DFT results

We ran PBEsol on CsBaBi (P4/nmm) (at 3 GPa) (remark: doubtful) and found that its average electron effective mass is 0.91 m_0.

We ran rev-vdW-DF2 on ZrSe2O6 (P-3m1) (+1.5% biaxial strain in the (0001) plane) (remark: doubtful) and found that its average electron effective mass is 0.82 m_0.

When MgSnN2 (Cm) is calculated with SevenNet-l3i5+D3(BJ) (machine-learned potential), the lowest optical phonon frequency at Γ (imaginary shown as negative) is 101.5 cm^-1.

When Nb6MoPd (Cmmm) (at a pressure of 12 GPa) is calculated with r2SCAN, the length of lattice vector a is 6.370 Å, the unit-cell edge length b is 12.72 Å, the c-axis length is 3.228 Å, the ρ_calc is 9.647 g/cc, the average nearest-neighbor distance is 2.751 Å and the minimum first-shell distance around Nb is 2.736 Å.

When Cs2SiF6 (Fm-3m) is calculated with HISS, the calculated smallest direct gap is 10.47 eV.

When SnMoS4 (Pmma) ((010)-plane biaxial strain: -0.8%) is calculated with rev-vdW-DF2, the electronic density of states near the Fermi level (within about 0.4 eV) is 0.338 states/eV per atom, the total energy per atom referenced to zero strain is 1.284 meV/atom and the average in-plane stress (σxx + σyy)/2 (tensile > 0) is -1.125 GPa.

We ran r2SCAN on Ga4AlP5 (I-4m2) (at a pressure of 6 GPa) (remark: doubtful) and found that its real part of the complex refractive index at 193 nm is 1.797.

When Ti3SbO2 (P-3m1) (at a pressure of 12 GPa) is calculated with PBEsol, the electronic density of states near the Fermi level (within about 0.2 eV) is 0.773 states/eV per atom.

We ran PBEsol on MnFePd2 (I4/mmm) (keeping the TiFePd2 lattice) and found that its longitudinal wave velocity of the polycrystalline aggregate is 4.966 km s⁻¹, its isotropic aggregate VS is 2.509 km s⁻¹ and its Debye temperature from elastic constants is 348.6 K.

When In4PSb3 (I-42m) (keeping the In4AsSb3 lattice) is calculated with r2SCAN, the polycrystalline shear modulus in the Voigt-Reuss-Hill approximation is 24.35 GPa, the Young's modulus (Voigt–Reuss–Hill average) is 61.36 GPa, the C11 is 65.07 GPa, the C12 is 31.74 GPa, the C13 is 31.39 GPa and the C33 is 64.09 GPa.

When RbReF6 (R-3m) is calculated with r2SCAN, the spin polarization near EF is 100 % and the largest local magnetic moment (spin contribution) is 1.685 μ_B.

We ran BEEF-vdW on BaSrCo4O8 (P-31m) (remark: not the ground state) and found that its electronic density of states near the Fermi level (within about 0.4 eV) is 0.877 states/eV per atom, its spin polarization near EF is -2.28 % and its largest local magnetic moment (spin contribution) is 1.933 μ_B.

We ran HSE06 on TaNbMo12 (R-3) (+1.5% biaxial strain in the (0001) plane) and found that its electronic density of states near the Fermi level (within about 0.4 eV) is 0.417 states/eV per atom.

We ran PBEsol on MoFe2Ge (Ama2) and found that its electronic density of states near the Fermi level (within about 0.2 eV) is 0.855 states/eV per atom, its spin polarization near EF is -6.45 % and its largest local magnetic moment (spin contribution) is 2.214 μ_B.

We ran HSE06 on In2W3O12 (Pbcn) (+3% biaxial strain in the (001) plane) and found that its calculated smallest direct gap is 6.005 eV, its total energy per atom referenced to zero strain is 8.210 meV/atom and its average in-plane stress (σxx + σyy)/2 (tensile > 0) is 2.470 GPa.

We ran vdW-DF-cx on SrPtGa (P213) (remark: doubtful: it includes the strain energy of another functional's geometry) and found that its enthalpy of formation is -0.8 eV/atom.

We ran r2SCAN on CuZnAs (P63mc) (-4.5% biaxial (11-20) strain at constant perpendicular cell length) and found that its calculated bandgap energy is 0.0 eV.

As measured, LaAlGe (body-centred tetragonal, I41md) has a highest zone-centre phonon of 353 cm⁻¹ (single crystal, 300 K, polarised Raman). We ran PET-OMAD-S (machine-learned potential) on LaAlGe (P-6m2) (remark: without LO-TO splitting) and found that its top zone-centre optical mode is 340 cm^-1.

When BeAs2 (C2/c) ((001)-plane biaxial strain: +1.6%) is calculated with r2SCAN, the atomic volume is 19 Å^3/atom.

When Pb3S2Te (P63mc) is calculated with r2SCAN, the average electron effective mass is 1.18 m_0.

We ran r2SCAN on NaClF (I4/mmm) and found that its atomic volume is 17 Å^3/atom.

We ran PBEsol on Sc3Ga2Al3P8 (Cmm2) ((001)-plane biaxial strain: -1.6%) and found that its atomic volume is 22 Å^3/atom.

When Sr3MoO6 (C2/m) is calculated with PBEsol, the enthalpy of formation is -2.7 eV/atom.

We ran PBEsol on Ti6IrBi (Pm-3) and found that its enthalpy of formation is -0.4 eV/atom.